Calculated properties

BiNbO4 (Cmc21), -2% uniaxial strain along [100] by HSE → V/N 13.9 Å^3/atom [measured: unstrained BiNbO4 (P-1): volume = 13.55 Å³/atom (diffraction)]
S₂Sb₉Se₄ (P-1, #2) by r²SCAN → V/N 29.0 Å^3/atom